Computed values

r2SCAN+rVV10 run on RaZrF6 (R-3) finished: total magnetic moment per atom = 0.00 Bohr magnetons per atom
DFT (r2SCAN) run on Zr2Ir2Sn (Immm) finished: formation energy per atom = -0.76 eV per atom
HSEsol run on Cs2SnAs2 (Ibam) finished: formation energy per atom = -0.52 eV per atom
DFT (r2SCAN) run on Hg2NiWO6 (P1) finished: calculated Eg = 0.18 eV
r2SCAN+rVV10 run on K2NiPt2Se4 (Fmmm) finished: total magnetic moment per atom = 0.00 Bohr magnetons per atom
DFT (PBE) run on RhPt2 (Pnma) finished: average volume per atom = 15.1 Å³/atom
DFT (PBE) run on Ce2Mg14Hg3 (R-3m) finished: total magnetic moment per atom = 0.00 Bohr magnetons per atom
DFT (PBE) run on CrBS3 (R-3) finished: formation energy per atom = -0.54 eV per atom
r2SCAN+rVV10 run on LuAlCl6 (Pnn2) finished: total magnetic moment per atom = 0.00 Bohr magnetons per atom
r2SCAN+rVV10 run on quaternary Heusler TiVCrAl finished: total magnetic moment per atom = 0.00 Bohr magnetons per atom
DFT (PBE) run on AgSnF6 (P-1) finished: average volume per atom = 16.5 Å³/atom; vs experiment: volume = 14.73 Å³/atom (diffraction)
r2SCAN+U+rVV10 run on Tl3MnBr5 (C2/c) finished: total magnetic moment per atom = 0.00 Bohr magnetons per atom
r2SCAN+U run on FeOF (P4/mbm) finished: density = 3.64 g/cm^3; vs experiment: FeOF (rutile, P42/mnm): density = 4.58 g/cm³ (X-ray density, X-ray cell)
DFT (PBE) run on LaIrIn (P-62m) finished: total magnetic moment per atom = 0.00 Bohr magnetons per atom
DFT (PBE) run on LaSn (Pnma) finished: average volume per atom = 32.3 Å³/atom
DFT (r2SCAN) run on Cu3(NH3)4Br4 (I4/m) finished: density = 3.26 g/cm^3, ΔE vs. competing phases = 37 meV/atom, E_coh = 3.24 eV per atom; vs experiment: Cu3(NH3)4Br4 (I4/mmm): density = 3.12 g/cm³ (single crystal, X-ray density, X-ray diffraction)